formula  space group  system  experimental value  theory  remark  calculated electronic band gap [eV]
Ba5Mg  C2/m  (100) facet, 20.5 Å film  -  DFT-PBEsol  -  0.0
YbPtGe  Pnma  -  band gap = 0 eV (a metal, no gap)  HISS  -  0.0
Ba2SrAg  Pnma  (100) surface, 8.5 Å film  -  DFT-HSE06  -  0.0
Sr2Cu2CoO2Se2  I4/mmm  (100) facet, 7.8 Å film  -  DFT-HSE06  doubtful  1.1
NaAg2TlSe2  P-3m1  (11-20) facet, 8.9 Å film  -  HISS+SOC  -  1.7
CsRbY2Se4  P-6m2  (11-20) facet, 10.4 Å film  -  revTPSS  -  1.9
Ir2PtNiAl4  P4mm  -  -  DFT-HSE06  -  0.0
Mg8SiSn3  -  (111) film, about 12 Å thick, with Hg for the outermost Mg  -  DFT-PBEsol  -  0.0
Ba2Zn2PAsO  Cm  -  -  GAM  -  1.0
Sr2CaAg6  -  film with its surfaces parallel to the (10-10) planes, about 7 Å thick ({11-20} on the underlying hexagonal axes)  -  DFT (LDA)  -  0.0
Cd4ZnSSe4  R3m  (11-20) facet, 8.4 Å film  -  DFT (LDA)  -  1.4
TaSn2  P6222  (11-20) surface, 8.9 Å film  -  DFT-r2SCAN  -  0.0
Mn2CoAl2B2  Cmmm  -  -  PBEsol+DMFT  -  0.0
In2Ga2Se5Te  Cm  -  -  PBEsol+D3  doubtful: the gap is so narrow that the bands may be crossed or inverted  0.1
MgZrPd2  P4/mmm  (110) facet, 6.8 Å film  -  DFT-r2SCAN  -  0.0
Ca2Mg3La  P4/mmm  (110) facet, 11.0 Å film  -  DFT-HSE06  -  0.0
TaGe  F-43m  -  -  vdW-DF  -  0.0
Zr4N  Cmce  -  -  DFT-HSE06  -  0.0
CsSnSb  C2/m  (010) facet, 8.9 Å film  -  DFT-HSE06  -  0.8
CdSnGe2O6  C2/c  (001) surface, 5.3 Å film  -  HISS  -  3.9
Ti5MoCu2  I4/mmm  (100) facet, 6.7 Å film  -  DFT-HSE06  -  0.0
ZrNiGe  Pnma  (001) facet, 7.3 Å film  -  HISS  -  0.0
Na2AlScTeSe3  C2/m  -  -  DFT-HSE06  -  1.4
HfPdSi2  Pmc2_1  (010) facet, 7.0 Å film  -  DFT-r2SCAN  -  0.0